First-principles data

Q: What does AM05 give for Zr₂Mn₆B (Fm-3m) (up-up-down magnetic order) (remark: doubtful: it includes the strain energy of another functional's geometry)?
A: The energy relative to the parallel start is 60.58 meV per Mn atom.

Task: estimate the DFT (r2SCAN) result for TaAu₂ (Cmmm).
Answer: density 18.07 g/cm³, mean distance to the nearest neighbour 2.856 Å, lattice constant a 4.066 Å, lattice constant b 12.53 Å, lattice constant c 4.148 Å and mean distance from the Au site to its 12 nearest neighbours 2.928 Å

Task: estimate the HSE06+D3(BJ) result for As₂TeSeBr₂ (Pm) (ordered Pm structure with 46% unlike-atom pairs).
Answer: theoretical band gap 1.40 eV

Task: estimate the PET-OMat-S (machine-learned potential) result for ordered ZnGeP₀.₅As₁.₅ (Fmm2).
Answer: volume 22.7 Å³/atom

Task: estimate the hybrid DFT (HSE06) result for 2H-YCuO₂ (-3% (0001) biaxial strain).
Answer: volume 14.7 Å³/atom

Q: What does LDA+SOC give for NbW₃S₅Te₃ (P3m1) (+3% (0001) biaxial strain)?
A: The theoretical band gap is 0.00 eV.

Task: estimate the hybrid DFT (HSE06) result for Mg2Ge2NSb3 (C2).
Answer: theoretical band gap 0.38 eV

Task: estimate the DFT (r2SCAN) result for BaCdPF (P4/nmm).
Answer: density 5.532 g/cm³, mean distance to the nearest neighbour 2.676 Å, lattice constant a 4.348 Å, lattice constant c 9.516 Å and mean distance from the P site to its 4 nearest neighbours 2.708 Å
Experimentally, BaCdPF (P4/nmm) has a = 4.33 Å (powder).

Task: estimate the HISS result for Pt₂AgIn₄ (R-3m) (in the Ni₂AgIn₄ lattice).
Answer: density of states within about 0.2 eV of the Fermi level 0.320 states/eV per atom

Task: estimate the rev-vdW-DF2 result for N₂O (dinitrogen oxide) (Pnma) (6 GPa) (remark: doubtful).
Answer: hole mass (harmonic mean over directions) 2.762 m_e

Task: estimate the MS0 result for Zr₅Ru₄Co (P4/mmm) (12 GPa).
Answer: theoretical band gap 0.00 eV

Q: What does DFT (r2SCAN) give for RbCrVCl₆ (P312)?
A: The lattice constant a is 6.270 Å, the lattice constant c is 7.423 Å, the density is 2.635 g/cm³ and the mean distance to the nearest neighbour is 2.486 Å.

Task: estimate the PET-OMAD-S (machine-learned potential) result for YScNb₃C₄ (Cm) (-2.4% (001) biaxial strain).
Answer: volume 12.8 Å³/atom

Task: estimate the hybrid DFT (HSE06) result for Tl5Br4I (C2/m) (+3% biaxial strain in the (001) plane).
Answer: theoretical smallest direct gap 2.903 eV

Task: estimate the GW (G0W0 from r2SCAN) result for ordered PbSe₀.₆Te₀.₄ (C2/m) (1.5 GPa).
Answer: theoretical smallest direct gap 0.830 eV

Q: What does PET-MAD-S 1.6 (machine-learned potential) give for wurtzite beryllium telluride?
A: The bulk modulus is 54 GPa.
Measurements on BeTe (F-43m) find a bulk modulus of 66.8 GPa.